- BaPbSn2O6 (P4/mmm, #123): HSE computed energy band gap 2.86 eV
- NaCl-type tin(II) selenide, under biaxial strain of +2% in the (001) plane, other dimensions fixed: GGA-PBEsol computed energy band gap 0.00 eV; vs experiment: unstrained SnSe (orthorhombic distorted rocksalt): band gap 0.9 eV
- W2PtS6 (P3m1): r²SCAN computed energy band gap 0.00 eV
- Ga2PAs (Cm, #8), +0.8% uniaxial strain parallel to [001]: HSE06@PBE computed energy band gap 1.71 eV; vs experiment: unstrained Ga2PAs (alloy, F-43m): band gap 2.0 eV (300 K)